DFT results

[rev-vdW-DF2] Br6Ca2Hg (C2/m): volume = 31.5 Å^3/atom
[r2SCAN+rVV10] Hf2P3S (P4/nmm): volume = 16.4 Å^3/atom
[r2SCAN+rVV10] RbYS2 (P-3m1): volume = 27.3 Å^3/atom [measured: RbYS2 (R-3m): volume = 26.95 Å³/atom (302 K, diffraction)]
[r2SCAN meta-GGA] Ca2La2O7Sn (P21): volume = 14.9 Å^3/atom